First-principles data

compound  space group  case  method  remark  calculated band gap [eV]  experimental value
LiNiC2O6  R-3  -  PBEsol+SOC  -  0.00  -
TaAsSe  Immm  using the TaAsTe cell parameters  hybrid DFT (HSE06)  -  0.00  -
C34H26  P-1  pressure: 1.5 GPa  DFT (LDA)  -  1.45  -
alpha-CTa2  -  -  DFT-PBEsol  -  0.00  band gap = 0 eV (a metal, no gap)
C5H8F4N2O  C2/c  ε_biax = +0.75% in the (001) plane  HSE06+D3(BJ)  -  6.42  -
K2NaLaF6  I4/m  -  RS-DDH  -  11.07  -
hexagonal gadolinium(III) oxide  P-3m1  ε_biax = -1.6% in the (11-20) plane  hybrid DFT (HSE06)  doubtful: the k-points may have missed a band edge, or a crossing of bands  5.55  unstrained Gd2O3 (Ia-3): band gap = 5.5 eV
Pt2Ni3Pb4  P3m1  -  DFT (r2SCAN)  -  0.00  -
W3MoO12  I4mm  ε_[100] = +2.4%, uniaxial  hybrid DFT (HSE06)  -  1.41  -
V6Cu3Ag  Amm2  ε_biax = +2% in the (100) plane  vdW-DF2  -  0.00  -
Cu2STe  R3m  pressure: 4.5 GPa  hybrid DFT (HSE06)  -  0.00  -
Ga2ScAlO6  C2/m  -  evGW@r2SCAN  -  4.49  -
CO14  R-3m  -  DD-r2SCANH  -  10.27  -
Co2PdFe2  C2/m  -  PBEsol+DMFT  -  0.00  -
Ta4SeS11  Pm  -1% biaxial strain in the (010) plane  DFT (LDA)  -  0.00  -
Zr3Ti2Si3  Cmcm  ε_biax = -1% in the (100) plane  DFT (r2SCAN)  -  0.00  -
NiAs-type BeTe  P63/mmc  -  hybrid DFT (HSE06)  -  0.00  BeTe (F-43m): band gap = 2.8 eV (indirect)
Rb2AgF5  P4/mmm  -1.5% uniaxial strain along [100], other dimensions held  DFT (r2SCAN)  -  0.00  -
Ag12Sn2BiAs  I4/mmm  -  BEEF-vdW  -  0.00  -
PuNi5  P6/mmm  ε_biax = +1% in the (0001) plane  DFT (LDA)  -  0.00  -
Pt3Ni3VSi2  I-4m2  pressure: 6 GPa  DFT (r2SCAN)  -  0.00  -
Pt2Pd3Si4  P3m1  pressure: 10 GPa  HISS  -  0.00  -
CsRbCu6Se4  Cm  -  DFT-PBEsol  doubtful: the gap is so narrow that the bands may be crossed or inverted  0.07  -
chalcopyrite magnesium silicon diphosphide  -  ε_[110] = -3%, uniaxial  GW (G0W0@r2SCAN)  -  2.32  unstrained MgSiP2 (chalcopyrite, I-42d): band gap = 2.34 eV (UV-vis-NIR transmittance)
chromic oxide (Cr2O3)  Immm  parallel spin alignment  HISS  -  3.86  Cr2O3 (R-3c): band gap = 3.4 eV
LuScTa2O8  P2  -  r2SCANh  -  5.53  -
V4Ni  Fmmm  -  SOGGA  -  0.00  -
Ti4AuIn3  P4/mmm  -  DFT (r2SCAN)  -  0.00  -
rutile (titania)  -  -  hybrid DFT (HSE06)  -  3.42  band gap = 3.0 eV (rutile, direct)
C10H8I2N2Pt  C2/c  pressure: 2 GPa  r2SCAN+D3(BJ)  -  1.67  -
C6NH6Br3  P21/m  ε_biax = -2% in the (001) plane  HSE06@PBE  -  4.44  -
orthorhombic CaZrO3  Pnma  +1.6% uniaxial strain along [010], other dimensions held  GLLB-SC  -  7.22  -